First-principles data

r²SCAN run on Fe₄Ni (#139) finished: electronic density of states near the Fermi level (within about 0.2 eV) = 0.710 states/eV per atom, near-E_F spin polarization = -62.58 %, max. atomic spin moment m_s = 2.809 Bohr magnetons
r2SCAN+rVV10 run on Ge₃Bi₂Te₆ (#160), (0001) in-plane biaxial strain of +1% finished: unit cell dimension a = 4.286 angstrom, c = 63.96 angstrom, density = 6.860 g/cm3, mean nearest-neighbour distance = 2.948 angstrom, minimum distance from Te to its nearest neighbors = 2.826 angstrom, longest center-to-vertex distance in the Te coordination polyhedron = 3.286 angstrom; vs measured: unstrained Ge3Bi2Te6 (R3m): density = 7.15 g/cm³ (directly measured density); unstrained Ge3Bi2Te6 (R3m): a = 4.273 Å (powder X-ray diffraction)